Relaxed structures from a DFT study of Re on Hf's site in HfSiO4 (I41/amd)

They can include metastable forms and reference structures, such as a clean host or a free molecule. Learned potentials proposed many of the starting structures, and made any amorphous part.

A periodic cell (Hf15O64ReSi16, charge -1, net moment 4 μB), relaxed in HSE06 with forces of up to 0.16 eV/Å left:
96
Lattice="6.5812 -6.5812 5.9708 6.5812 6.5812 5.9708 -6.5812 -6.5812 5.9708" pbc="T T T"
O -1.217 -1.639 2.665
O 1.218 -1.639 2.666
Si 0 -1.639 3.732
Hf 3.295 1.656 3.728
O 3.327 -2.85 4.159
O 3.327 -0.428 4.159
O 0 -2.857 4.799
O 0 -0.422 4.799
Hf -0.001 -4.939 5.224
Si 3.333 -1.639 5.246
O -4.503 -4.926 5.639
O -2.08 -4.925 5.641
O 2.081 -4.926 5.64
O 4.503 -4.927 5.637
O 2.082 1.647 5.639
O 4.503 1.648 5.637
O 2.091 -1.639 6.29
O 4.515 -1.639 6.369
Si -3.295 -4.925 6.719
Si 3.295 -4.926 6.718
Hf -0.001 -1.639 6.709
Re 6.583 -1.639 6.719
Si 3.295 1.647 6.718
Hf 6.584 4.943 6.728
O 0.001 -6.128 7.143
O 6.581 -6.129 7.146
O 0.001 -3.71 7.112
O 6.581 -3.703 7.068
O 6.581 0.425 7.068
O 6.581 2.852 7.146
O -3.295 -6.141 7.795
O 3.295 -6.14 7.795
O -3.293 -3.716 7.797
O 3.294 -3.717 7.797
O 3.294 0.439 7.797
O 3.296 2.861 7.795
Hf -3.281 -8.22 8.21
Hf 3.281 -8.22 8.214
Si 0 -4.908 8.205
Si 6.582 -4.887 8.19
Hf 3.306 -1.639 8.24
Si 6.582 1.61 8.19
O -1.218 -8.22 8.573
O 1.218 -8.22 8.572
O -1.207 -1.639 8.619
O 1.207 -1.639 8.618
O 5.278 -1.64 8.823
O 7.885 -1.64 8.824
O -1.223 -4.87 9.264
O 1.224 -4.87 9.264
O 5.37 -4.893 9.276
O 7.793 -4.892 9.277
O 5.37 1.615 9.276
O 7.793 1.615 9.277
Si 0 -8.221 9.657
Hf 3.286 -4.925 9.705
Si 0.001 -1.639 9.703
Si 6.582 -1.639 9.749
Hf 3.285 1.647 9.705
Hf 9.877 1.647 9.699
O 3.255 -9.432 10.13
O 3.255 -7.008 10.13
O 3.232 -2.863 10.143
O 9.932 -2.862 10.143
O 3.232 -0.415 10.142
O 9.931 -0.416 10.142
O 0 -9.524 10.582
O 0 -6.917 10.582
O 6.582 -2.855 10.835
O 0 -2.846 10.788
O 0 -0.432 10.788
O 6.582 -0.423 10.834
Hf 0.002 -11.495 11.169
Si 3.25 -8.22 11.216
Hf 0.002 -4.947 11.169
Hf 6.58 -4.921 11.194
Si 3.27 -1.639 11.2
Si 9.894 -1.639 11.201
O 2.079 -4.933 11.61
O 4.501 -4.934 11.612
O 2.066 -8.22 12.338
O 4.492 -8.22 12.259
O 2.071 -1.639 12.293
O 4.49 -1.639 12.262
O 8.673 -1.639 12.263
O 11.092 -1.639 12.295
Si 3.287 -4.934 12.689
Hf 6.58 -1.639 12.692
O 6.582 -6.149 13.083
O 6.582 -3.731 13.114
O 3.287 -6.143 13.768
O 3.286 -3.719 13.765
Hf 3.275 -8.22 14.206
Si 6.581 -4.951 14.176
O 5.359 -4.989 15.235
O 7.805 -4.989 15.234

A periodic cell (Hf15O64ReSi16, charge -2, net moment 1 μB), relaxed in HSE06 with forces of up to 0.21 eV/Å left:
96
Lattice="6.5812 -6.5812 5.9708 6.5812 6.5812 5.9708 -6.5812 -6.5812 5.9708" pbc="T T T"
O -1.217 -1.646 2.663
O 1.218 -1.647 2.665
Si 0 -1.646 3.734
Hf 3.297 1.659 3.73
O 3.291 -2.864 4.141
O 3.29 -0.429 4.141
O 0 -2.868 4.791
O 0.001 -0.425 4.791
Hf -0.001 -4.953 5.224
Si 3.291 -1.646 5.219
O 4.492 -4.951 5.64
O -4.493 -4.948 5.642
O -2.074 -4.93 5.65
O 2.075 -4.927 5.648
O 2.075 1.636 5.648
O 4.493 1.655 5.64
Re 6.582 -1.646 6.099
O 2.068 -1.647 6.277
O 4.496 -1.646 6.29
Si -3.29 -4.931 6.722
Si 3.29 -4.931 6.721
Hf -0.001 -1.646 6.716
Si 3.29 1.638 6.721
Hf 6.583 4.936 6.748
O -0.001 -3.718 7.104
O 6.579 -3.691 7.078
O 6.581 0.399 7.078
O 0.002 -6.136 7.173
O 6.582 -6.141 7.182
O 6.58 2.848 7.182
O -3.285 -6.145 7.797
O 3.283 -6.144 7.797
O -3.304 -3.719 7.794
O 3.307 -3.721 7.794
O 3.306 0.428 7.794
O 3.285 2.851 7.797
Hf -3.272 -8.227 8.222
Hf 3.272 -8.227 8.225
Si 0 -4.898 8.22
Si 6.581 -4.853 8.193
Hf 3.371 -1.647 8.221
Si 6.582 1.561 8.193
O -1.212 -8.225 8.644
O 1.212 -8.23 8.642
O -1.216 -1.646 8.625
O 1.216 -1.647 8.624
O 5.26 -1.645 8.851
O 7.903 -1.648 8.85
O 5.37 -4.889 9.286
O 7.793 -4.888 9.287
O -1.234 -4.824 9.26
O 1.235 -4.819 9.258
O 5.37 1.596 9.286
O 7.793 1.597 9.287
Hf 3.285 -4.922 9.706
Si 0.001 -1.646 9.697
Si 6.582 -1.646 9.73
Hf 3.284 1.629 9.706
Hf 9.879 1.63 9.701
Si 0.001 -8.227 9.765
O 3.293 -9.446 10.111
O 3.291 -7.009 10.111
O 3.244 -2.872 10.157
O 9.921 -2.872 10.157
O 3.242 -0.42 10.157
O 9.919 -0.421 10.156
O -0.001 -9.702 10.535
O 0.008 -6.752 10.535
O 6.582 -2.856 10.849
O -0.001 -2.835 10.806
O 0.001 -0.457 10.806
O 6.583 -0.437 10.849
Hf 0.001 -11.566 11.223
Si 3.291 -8.227 11.189
Hf 0.002 -4.889 11.223
Hf 6.58 -4.921 11.195
Si 3.28 -1.646 11.207
Si 9.883 -1.646 11.208
O 2.089 -4.923 11.613
O 4.507 -4.946 11.62
O 4.514 -8.227 12.248
O 2.084 -8.228 12.259
O 2.078 -1.647 12.3
O 4.494 -1.645 12.288
O 8.67 -1.647 12.289
O 11.085 -1.645 12.301
Si 3.292 -4.943 12.692
Hf 6.581 -1.646 12.73
O 6.583 -6.155 13.075
O 6.581 -3.737 13.143
O 3.274 -6.154 13.764
O 3.299 -3.729 13.768
Hf 3.211 -8.227 14.188
Si 6.581 -4.975 14.191
O 5.347 -5.053 15.23
O 7.816 -5.051 15.229

A periodic cell (Hf15O64ReSi16, charge -3), relaxed in HSE06 with forces of up to 0.16 eV/Å left:
96
Lattice="6.5812 -6.5812 5.9708 6.5812 6.5812 5.9708 -6.5812 -6.5812 5.9708" pbc="T T T"
O -1.222 -1.646 2.667
O 1.224 -1.648 2.669
Si 0 -1.646 3.729
Hf 3.302 1.66 3.732
O 3.299 -2.863 4.145
O 3.295 -0.429 4.146
O -0.002 -2.871 4.782
O 0 -0.421 4.781
Hf -0.001 -4.952 5.227
Si 3.294 -1.647 5.23
O -4.488 -4.954 5.641
O 4.487 -4.96 5.638
O 4.488 1.661 5.639
O -2.073 -4.93 5.654
O 2.073 -4.924 5.654
O 2.073 1.635 5.653
Re 6.58 -1.646 6.068
O 2.04 -1.648 6.257
O 4.448 -1.646 6.337
Si -3.291 -4.932 6.724
Si 3.29 -4.932 6.723
Hf -0.001 -1.645 6.714
Si 3.291 1.639 6.723
Hf 6.583 4.935 6.744
O -0.005 -3.716 7.093
O 6.574 -3.716 7.075
O 6.581 0.423 7.076
O 6.582 -6.163 7.206
O 0.004 -6.128 7.179
O 6.58 2.87 7.205
O -3.286 -6.146 7.798
O 3.282 -6.146 7.798
O -3.308 -3.724 7.798
O 3.314 -3.726 7.798
O 3.311 0.432 7.798
O 3.286 2.853 7.797
Hf -3.255 -8.228 8.229
Hf 3.255 -8.228 8.231
Si 0.001 -4.885 8.223
Si 6.58 -4.863 8.195
Hf 3.378 -1.647 8.207
Si 6.581 1.571 8.195
O -1.206 -8.22 8.634
O 1.207 -8.232 8.632
O -1.218 -1.645 8.628
O 1.216 -1.647 8.625
O 5.26 -1.644 8.864
O 7.9 -1.649 8.858
O -1.247 -4.781 9.24
O 1.25 -4.765 9.235
O 5.369 -4.891 9.293
O 7.792 -4.887 9.292
O 5.369 1.597 9.293
O 7.793 1.599 9.293
Hf 3.278 -4.92 9.707
Si 0 -1.646 9.701
Si 6.582 -1.646 9.742
Hf 3.278 1.628 9.706
Hf 9.884 1.629 9.703
Si 0 -8.227 9.809
O 3.288 -9.445 10.115
O 3.286 -7.01 10.114
O 3.253 -2.873 10.161
O 9.912 -2.874 10.162
O 3.249 -0.418 10.163
O 9.908 -0.42 10.161
O 0.002 -9.787 10.436
O 0.029 -6.669 10.439
O -0.002 -2.836 10.809
O 0.002 -0.457 10.81
O 6.582 -2.858 10.858
O 6.585 -0.434 10.858
Hf 0 -11.548 11.226
Si 3.288 -8.227 11.199
Hf 0.002 -4.907 11.226
Hf 6.58 -4.922 11.199
Si 3.284 -1.646 11.209
Si 9.88 -1.646 11.209
O 2.094 -4.912 11.611
O 4.509 -4.948 11.625
O 4.54 -8.226 12.229
O 2.13 -8.228 12.301
O 2.083 -1.648 12.302
O 4.497 -1.645 12.289
O 8.667 -1.647 12.289
O 11.082 -1.645 12.3
Si 3.291 -4.941 12.694
Hf 6.582 -1.647 12.757
O 6.582 -6.157 13.064
O 6.579 -3.745 13.151
O 3.268 -6.148 13.768
O 3.301 -3.727 13.769
Hf 3.203 -8.226 14.173
Si 6.581 -4.988 14.194
O 5.333 -5.103 15.209
O 7.83 -5.101 15.207

A periodic cell (Hf15O64ReSi16, charge +3), relaxed in DD-RSH-CAM:
96
Lattice="6.5812 -6.5812 5.9708 6.5812 6.5812 5.9708 -6.5812 -6.5812 5.9708" pbc="T T T"
O -1.199 -1.646 2.647
O 1.2 -1.646 2.648
Si 0 -1.646 3.731
Hf 3.29 1.642 3.73
O 3.347 -2.852 4.164
O 3.346 -0.44 4.164
O 0 -2.846 4.815
O 0 -0.447 4.815
Hf 0 -4.941 5.227
Si 3.374 -1.646 5.214
O -4.52 -4.912 5.649
O -2.097 -4.932 5.633
O 2.097 -4.932 5.632
O 4.52 -4.912 5.648
O 2.097 1.639 5.632
O 4.52 1.62 5.648
O 2.217 -1.646 6.331
O 4.726 -1.646 6.261
Si -3.3 -4.928 6.716
Si 3.3 -4.927 6.716
Hf 0 -1.647 6.687
Re 6.582 -1.645 6.716
Si 3.3 1.635 6.716
Hf 6.582 4.935 6.746
O 0.001 -6.145 7.116
O 6.582 -6.011 7.102
O 0.001 -3.722 7.129
O 6.582 2.718 7.102
O 6.582 -3.502 7.172
O 6.582 0.21 7.172
O -3.296 -6.131 7.8
O 3.296 -6.13 7.8
O -3.316 -3.708 7.784
O 3.316 -3.708 7.784
O 3.315 0.415 7.785
O 3.296 2.838 7.8
Hf -3.286 -8.227 8.205
Hf 3.287 -8.227 8.207
Si 0 -4.938 8.19
Si 6.582 -4.853 8.219
Si 6.582 1.561 8.219
Hf 3.221 -1.646 8.265
O 5.445 -1.647 8.48
O 7.718 -1.647 8.48
O -1.192 -1.646 8.617
O 1.193 -1.646 8.617
O -1.199 -8.228 8.673
O 1.2 -8.228 8.673
O -1.194 -4.946 9.284
O 1.195 -4.946 9.284
O 5.375 -4.881 9.269
O 7.788 -4.881 9.269
O 5.375 1.589 9.269
O 7.788 1.589 9.27
Si 0 -8.228 9.727
Hf 3.293 -4.939 9.702
Si 0 -1.646 9.702
Si 6.582 -1.646 9.677
Hf 3.294 1.646 9.703
Hf 9.87 1.647 9.702
O 3.235 -9.434 10.135
O 3.235 -7.021 10.134
O 3.301 -2.841 10.119
O 9.863 -2.841 10.119
O 3.301 -0.452 10.119
O 9.863 -0.452 10.119
O 6.582 -2.846 10.731
O 6.582 -0.447 10.73
O 0 -2.839 10.786
O 0 -0.454 10.786
O 0 -9.364 10.923
O 0 -7.091 10.923
Hf 0 -11.588 11.139
Hf 0 -4.867 11.139
Si 3.208 -8.227 11.184
Hf 6.581 -4.932 11.197
Si 3.292 -1.646 11.214
Si 9.871 -1.646 11.214
O 2.062 -4.962 11.619
O 4.485 -4.942 11.604
O 1.856 -8.227 12.231
O 4.364 -8.227 12.302
O 2.076 -1.646 12.274
O 4.499 -1.646 12.287
O 8.665 -1.646 12.288
O 11.087 -1.646 12.275
Si 3.281 -4.946 12.687
Hf 6.581 -1.645 12.687
O 6.582 -6.152 13.099
O 6.582 -3.729 13.087
O 3.266 -6.166 13.755
O 3.286 -3.743 13.771
Hf 3.361 -8.228 14.235
Si 6.582 -4.936 14.16
O 5.387 -4.927 15.255
O 7.776 -4.927 15.255

A periodic cell (Hf15O64ReSi16, charge +2, net moment 1 μB), relaxed in DD-RSH-CAM:
96
Lattice="6.5812 -6.5812 5.9708 6.5812 6.5812 5.9708 -6.5812 -6.5812 5.9708" pbc="T T T"
O -1.2 -1.644 2.648
O 1.2 -1.644 2.649
Si 0 -1.644 3.732
Hf 3.289 1.644 3.732
O 3.32 -2.848 4.159
O 3.32 -0.439 4.159
O 0 -2.844 4.815
O 0 -0.444 4.815
Hf 0 -4.933 5.221
Si 3.355 -1.644 5.222
O -4.505 -4.929 5.646
O -2.088 -4.935 5.636
O 2.089 -4.935 5.636
O 4.506 -4.929 5.646
O 2.088 1.647 5.636
O 4.506 1.641 5.646
O 2.168 -1.643 6.32
O 4.629 -1.644 6.28
Si -3.292 -4.933 6.717
Si 3.292 -4.933 6.717
Hf 0 -1.644 6.699
Re 6.582 -1.643 6.717
Si 3.292 1.645 6.717
Hf 6.581 4.938 6.736
O 0 -6.149 7.122
O 6.582 -6.057 7.114
O 0 -3.727 7.14
O 6.582 2.769 7.114
O 6.582 -3.596 7.155
O 6.582 0.309 7.156
O -3.29 -6.137 7.798
O 3.29 -6.136 7.798
O -3.296 -3.72 7.788
O 3.296 -3.72 7.788
O 3.296 0.432 7.788
O 3.29 2.849 7.798
Hf -3.292 -8.225 8.213
Hf 3.292 -8.225 8.214
Si 0 -4.944 8.202
Si 6.582 -4.871 8.213
Hf 3.243 -1.644 8.225
Si 6.581 1.583 8.213
O 5.451 -1.645 8.464
O 7.712 -1.644 8.464
O -1.198 -1.643 8.622
O 1.198 -1.644 8.622
O -1.2 -8.225 8.685
O 1.2 -8.225 8.685
O -1.194 -4.962 9.296
O 1.194 -4.962 9.296
O 5.376 -4.905 9.275
O 7.787 -4.905 9.276
O 5.376 1.618 9.276
O 7.787 1.618 9.276
Si 0 -8.225 9.742
Hf 3.294 -4.937 9.703
Si 0 -1.644 9.703
Si 6.581 -1.644 9.663
Hf 3.294 1.65 9.703
Hf 9.869 1.65 9.703
O 3.261 -9.43 10.129
O 3.262 -7.02 10.129
O 3.318 -2.838 10.109
O 9.845 -2.838 10.109
O 3.318 -0.45 10.109
O 9.845 -0.45 10.108
O 6.582 -2.844 10.72
O 6.581 -0.444 10.719
O 0 -2.842 10.784
O 0 -0.446 10.783
O 0 -9.356 10.941
O 0 -7.094 10.942
Hf 0 -11.564 11.181
Si 3.227 -8.225 11.193
Hf 0 -4.886 11.179
Hf 6.581 -4.935 11.191
Si 3.301 -1.644 11.203
Si 9.862 -1.644 11.203
O 2.076 -4.94 11.617
O 4.493 -4.934 11.607
O 1.953 -8.225 12.25
O 4.413 -8.225 12.291
O 2.084 -1.644 12.265
O 4.505 -1.644 12.283
O 8.658 -1.644 12.283
O 11.079 -1.644 12.265
Si 3.29 -4.936 12.688
Hf 6.581 -1.643 12.687
O 6.582 -6.141 13.11
O 6.582 -3.72 13.092
O 3.285 -6.149 13.759
O 3.291 -3.732 13.769
Hf 3.339 -8.226 14.195
Si 6.582 -4.924 14.173
O 5.388 -4.907 15.267
O 7.775 -4.907 15.267

A periodic cell (Hf15O64ReSi16, charge +1, net moment 2 μB), relaxed in DD-RSH-CAM with forces of up to 0.22 eV/Å left:
96
Lattice="6.5812 -6.5812 5.9708 6.5812 6.5812 5.9708 -6.5812 -6.5812 5.9708" pbc="T T T"
O -1.207 -1.648 2.65
O 1.207 -1.648 2.648
Si 0 -1.653 3.719
Hf 3.303 1.65 3.73
O 3.333 -2.851 4.161
O 3.352 -0.44 4.154
O 0 -2.854 4.795
O 0 -0.458 4.813
Hf 0.002 -4.938 5.211
Si 3.378 -1.643 5.226
O -4.504 -4.937 5.638
O -2.091 -4.933 5.628
O 2.091 -4.933 5.63
O 4.505 -4.937 5.64
O 2.084 1.642 5.638
O 4.493 1.662 5.629
O 2.169 -1.639 6.306
O 4.619 -1.641 6.314
Si -3.294 -4.932 6.711
Si 3.294 -4.932 6.712
Hf 0.002 -1.645 6.687
Si 3.293 1.649 6.709
Hf 6.579 4.911 6.716
Re 6.579 -1.758 6.861
O 0 -6.133 7.14
O 6.582 -6.126 7.113
O 0 -3.713 7.089
O 6.582 -3.726 7.136
O 6.583 0.326 7.095
O 6.582 2.782 7.126
O -3.282 -6.135 7.792
O 3.283 -6.136 7.792
O -3.319 -3.716 7.774
O 3.32 -3.715 7.774
O 3.294 0.438 7.783
O 3.296 2.85 7.794
Hf -3.279 -8.227 8.21
Hf 3.28 -8.227 8.205
Si 6.581 -4.957 8.221
Si 0.001 -4.9 8.19
Hf 3.248 -1.642 8.212
Si 6.582 1.558 8.18
O -1.199 -8.276 8.629
O 1.2 -8.276 8.63
O 5.427 -1.668 8.558
O 7.735 -1.668 8.557
O -1.198 -1.642 8.608
O 1.199 -1.642 8.609
O -1.219 -4.834 9.242
O 1.22 -4.834 9.243
O 5.376 -4.946 9.283
O 7.788 -4.946 9.282
O 5.38 1.593 9.266
O 7.784 1.593 9.265
Si 0 -8.144 9.708
Hf 3.278 -4.932 9.695
Si 6.582 -1.66 9.72
Si 0 -1.631 9.695
Hf 3.297 1.652 9.691
Hf 9.866 1.652 9.697
O 3.249 -9.431 10.132
O 3.23 -7.023 10.125
O 3.319 -2.834 10.103
O 9.844 -2.835 10.102
O 3.302 -0.444 10.105
O 9.861 -0.443 10.105
O 0 -6.827 10.561
O 6.581 -2.865 10.76
O 0.001 -2.816 10.785
O 6.581 -0.452 10.761
O 0.001 -0.419 10.761
O 0.001 -9.248 10.943
Hf -0.002 -11.533 11.178
Si 3.204 -8.224 11.199
Hf -0.001 -4.914 11.157
Hf 6.583 -4.947 11.2
Si 3.296 -1.641 11.196
Si 9.867 -1.641 11.195
O 2.089 -4.919 11.598
O 4.497 -4.939 11.607
O 1.963 -8.223 12.286
O 4.413 -8.22 12.278
O 2.086 -1.643 12.263
O 4.501 -1.64 12.271
O 8.661 -1.64 12.269
O 11.078 -1.643 12.261
Si 3.288 -4.932 12.679
Hf 6.583 -1.652 12.713
O 6.581 -6.148 13.116
O 6.581 -3.738 13.082
O 3.288 -6.143 13.754
O 3.286 -3.733 13.765
Hf 3.333 -8.223 14.188
Si 6.582 -4.925 14.174
O 5.387 -4.896 15.265
O 7.776 -4.896 15.266

A periodic cell (Hf15O64ReSi16, net moment 3 μB), relaxed in DD-RSH-CAM with forces of up to 0.23 eV/Å left:
96
Lattice="6.5812 -6.5812 5.9708 6.5812 6.5812 5.9708 -6.5812 -6.5812 5.9708" pbc="T T T"
O -1.206 -1.643 2.643
O 1.207 -1.643 2.643
Si 0 -1.642 3.711
Hf 3.295 1.647 3.724
O 3.326 -2.846 4.143
O 3.326 -0.439 4.143
O 0 -2.842 4.794
O 0 -0.443 4.794
Hf 0.001 -4.922 5.226
Si 3.364 -1.642 5.224
O -4.497 -4.934 5.627
O -2.088 -4.927 5.636
O 2.089 -4.927 5.636
O 4.498 -4.934 5.628
O 2.089 1.642 5.636
O 4.498 1.649 5.628
O 2.134 -1.642 6.289
O 4.569 -1.642 6.309
Si -3.298 -4.93 6.707
Si 3.299 -4.93 6.707
Hf 0.001 -1.642 6.682
Si 3.298 1.645 6.707
Hf 6.581 4.94 6.698
O 0 -6.12 7.133
O 6.582 -6.105 7.124
O 0 -3.712 7.107
O 6.582 -3.678 7.149
Re 6.581 -1.643 7.062
O 6.582 0.394 7.149
O 6.582 2.821 7.124
O -3.293 -6.133 7.786
O 3.294 -6.133 7.786
O -3.307 -3.721 7.778
O 3.307 -3.721 7.778
O 3.307 0.436 7.778
O 3.295 2.848 7.786
Hf -3.279 -8.223 8.201
Hf 3.28 -8.223 8.198
Si 0 -4.909 8.196
Si 6.582 -4.917 8.208
Hf 3.249 -1.643 8.198
Si 6.582 1.632 8.208
O -1.203 -8.224 8.592
O 1.204 -8.224 8.592
O -1.197 -1.643 8.603
O 1.198 -1.643 8.604
O 5.377 -1.642 8.679
O 7.785 -1.642 8.679
O -1.215 -4.876 9.253
O 1.215 -4.876 9.254
O 5.377 -4.919 9.285
O 7.786 -4.919 9.284
O 5.377 1.635 9.285
O 7.786 1.634 9.285
Si 0 -8.224 9.698
Hf 3.286 -4.934 9.693
Si 0 -1.642 9.696
Hf 3.285 1.649 9.694
Hf 9.878 1.649 9.695
Si 6.581 -1.643 9.786
O 3.257 -9.427 10.114
O 3.256 -7.02 10.114
O 3.29 -2.843 10.107
O 9.873 -2.844 10.106
O 3.29 -0.441 10.106
O 9.873 -0.441 10.106
O 0 -9.514 10.624
O 0 -6.932 10.621
O 6.581 -2.857 10.807
O 0 -2.844 10.77
O 0 -0.44 10.769
O 6.581 -0.427 10.807
Hf 0 -11.478 11.158
Si 3.218 -8.223 11.195
Hf 0 -4.969 11.156
Hf 6.582 -4.944 11.195
Si 3.287 -1.642 11.188
Si 9.876 -1.642 11.187
O 2.084 -4.932 11.598
O 4.493 -4.939 11.607
O 2.013 -8.223 12.28
O 4.448 -8.224 12.261
O 2.084 -1.642 12.261
O 4.496 -1.642 12.256
O 8.667 -1.642 12.255
O 11.079 -1.642 12.261
Si 3.283 -4.936 12.677
Hf 6.582 -1.643 12.73
O 6.581 -6.154 13.078
O 6.581 -3.747 13.102
O 3.274 -6.144 13.749
O 3.287 -3.733 13.757
Hf 3.332 -8.224 14.17
Si 6.582 -4.957 14.167
O 5.367 -4.988 15.224
O 7.796 -4.988 15.225

A periodic cell (Hf15O64ReSi16, charge -1, net moment 4 μB), relaxed in DD-RSH-CAM with forces of up to 0.12 eV/Å left:
96
Lattice="6.5812 -6.5812 5.9708 6.5812 6.5812 5.9708 -6.5812 -6.5812 5.9708" pbc="T T T"
O -1.209 -1.639 2.666
O 1.21 -1.639 2.667
Si 0 -1.639 3.732
Hf 3.297 1.657 3.729
O 3.325 -2.843 4.16
O 3.325 -0.435 4.161
O 0 -2.848 4.798
O 0.001 -0.43 4.798
Hf -0.001 -4.938 5.225
Si 3.329 -1.639 5.245
O -4.495 -4.926 5.64
O -2.087 -4.926 5.643
O 2.088 -4.926 5.641
O 4.495 -4.926 5.639
O 2.089 1.648 5.641
O 4.495 1.648 5.639
O 2.096 -1.639 6.289
O 4.506 -1.639 6.364
Si -3.294 -4.926 6.718
Si 3.295 -4.926 6.718
Hf -0.001 -1.639 6.711
Re 6.583 -1.639 6.72
Si 3.295 1.648 6.718
Hf 6.583 4.943 6.725
O 0.001 -6.12 7.145
O 6.581 -6.123 7.146
O 0.001 -3.717 7.115
O 6.581 -3.712 7.073
O 6.581 0.435 7.072
O 6.581 2.846 7.146
O -3.294 -6.133 7.793
O 3.295 -6.132 7.793
O -3.293 -3.724 7.795
O 3.294 -3.725 7.795
O 3.294 0.447 7.796
O 3.295 2.854 7.793
Hf -3.282 -8.22 8.209
Hf 3.282 -8.22 8.213
Si 0 -4.908 8.206
Si 6.582 -4.891 8.191
Hf 3.31 -1.639 8.238
Si 6.582 1.613 8.19
O -1.21 -8.22 8.571
O 1.211 -8.22 8.57
O -1.201 -1.639 8.622
O 1.202 -1.639 8.621
O 5.29 -1.64 8.824
O 7.874 -1.64 8.824
O -1.215 -4.875 9.264
O 1.216 -4.875 9.264
O 5.377 -4.895 9.275
O 7.785 -4.895 9.276
O 5.378 1.617 9.275
O 7.785 1.617 9.276
Si 0 -8.22 9.652
Hf 3.285 -4.924 9.704
Si 0 -1.639 9.703
Hf 3.285 1.646 9.705
Hf 9.878 1.646 9.7
Si 6.582 -1.639 9.755
O 3.257 -9.425 10.131
O 3.257 -7.016 10.131
O 3.236 -2.855 10.142
O 9.927 -2.854 10.143
O 3.237 -0.423 10.142
O 9.926 -0.424 10.142
O 0 -9.513 10.582
O 0 -6.928 10.582
O 0 -2.841 10.785
O 6.582 -2.848 10.838
O 0 -0.438 10.785
O 6.582 -0.43 10.837
Hf 0.001 -11.491 11.169
Si 3.253 -8.22 11.215
Hf 0.002 -4.95 11.169
Hf 6.58 -4.922 11.195
Si 3.27 -1.639 11.2
Si 9.893 -1.639 11.201
O 2.086 -4.933 11.611
O 4.494 -4.934 11.614
O 2.075 -8.22 12.333
O 4.486 -8.22 12.259
O 2.078 -1.639 12.29
O 4.481 -1.639 12.26
O 8.682 -1.639 12.261
O 11.085 -1.639 12.291
Si 3.287 -4.934 12.689
Hf 6.58 -1.639 12.692
O 6.582 -6.142 13.086
O 6.582 -3.74 13.116
O 3.287 -6.135 13.766
O 3.287 -3.726 13.764
Hf 3.271 -8.22 14.205
Si 6.581 -4.951 14.177
O 5.367 -4.984 15.235
O 7.797 -4.984 15.234

A periodic cell (Hf15O64ReSi16, charge -2, net moment 1 μB), relaxed in DD-RSH-CAM with forces of up to 0.17 eV/Å left:
96
Lattice="6.5812 -6.5812 5.9708 6.5812 6.5812 5.9708 -6.5812 -6.5812 5.9708" pbc="T T T"
O -1.209 -1.647 2.666
O 1.209 -1.647 2.666
Si 0 -1.646 3.735
Hf 3.296 1.66 3.735
O 3.283 -2.854 4.137
O 3.283 -0.438 4.138
O -0.001 -2.858 4.795
O 0 -0.435 4.794
Hf 0.001 -4.951 5.228
Si 3.278 -1.646 5.217
O -4.484 -4.947 5.641
O 4.485 -4.948 5.641
O 4.485 1.654 5.641
O -2.082 -4.929 5.652
O 2.082 -4.928 5.653
O 2.083 1.636 5.653
Re 6.581 -1.646 6.117
O 2.067 -1.647 6.276
O 4.471 -1.646 6.285
Si -3.291 -4.931 6.721
Si 3.291 -4.931 6.722
Hf 0.001 -1.646 6.725
Si 3.291 1.638 6.721
Hf 6.581 4.936 6.738
O -0.001 -3.726 7.11
O 6.581 -3.736 7.087
O 6.582 0.444 7.087
O 6.582 -6.152 7.18
O 0.001 -6.13 7.171
O 6.582 2.86 7.18
O -3.286 -6.136 7.794
O 3.285 -6.137 7.794
O -3.304 -3.729 7.794
O 3.306 -3.729 7.794
O 3.305 0.436 7.794
O 3.287 2.844 7.794
Hf -3.277 -8.228 8.217
Hf 3.277 -8.228 8.213
Si 0 -4.902 8.218
Si 6.581 -4.883 8.2
Hf 3.372 -1.647 8.219
Si 6.581 1.591 8.2
O -1.204 -8.226 8.639
O 1.205 -8.229 8.638
O -1.208 -1.646 8.626
O 1.208 -1.647 8.627
O 5.261 -1.645 8.865
O 7.902 -1.647 8.864
O 5.378 -4.905 9.292
O 7.785 -4.904 9.291
O -1.225 -4.841 9.258
O 1.226 -4.838 9.258
O 5.378 1.613 9.292
O 7.785 1.613 9.291
Si 0 -8.227 9.746
Hf 3.285 -4.921 9.703
Si 0 -1.646 9.697
Si 6.581 -1.646 9.733
Hf 3.284 1.629 9.703
Hf 9.879 1.629 9.705
O 3.3 -9.435 10.108
O 3.299 -7.02 10.108
O 3.244 -2.865 10.159
O 9.92 -2.866 10.158
O 3.243 -0.427 10.159
O 9.919 -0.427 10.158
O 0 -9.673 10.533
O 0.005 -6.782 10.532
O 6.581 -2.85 10.846
O 0 -2.833 10.799
O 0.001 -0.46 10.799
O 6.581 -0.442 10.846
Hf 0 -11.555 11.224
Si 3.304 -8.227 11.188
Hf 0 -4.9 11.224
Hf 6.582 -4.923 11.199
Si 3.28 -1.646 11.207
Si 9.884 -1.646 11.206
O 2.097 -4.926 11.611
O 4.499 -4.946 11.623
O 4.514 -8.227 12.248
O 2.111 -8.228 12.256
O 2.084 -1.647 12.296
O 4.486 -1.646 12.284
O 8.677 -1.646 12.283
O 11.08 -1.646 12.295
Si 3.291 -4.943 12.692
Hf 6.583 -1.647 12.717
O 6.582 -6.148 13.081
O 6.581 -3.744 13.141
O 3.276 -6.145 13.765
O 3.296 -3.737 13.765
Hf 3.209 -8.227 14.191
Si 6.582 -4.971 14.189
O 5.356 -5.034 15.229
O 7.807 -5.034 15.229
